First-principles data

GFN1-xTB (tight binding) run on cubic Pd (palladium) (Fm-3m) finished: cell volume per atom = 15.8 Å³/atom; vs experiment: volume 14.71 Å³/atom (diffraction)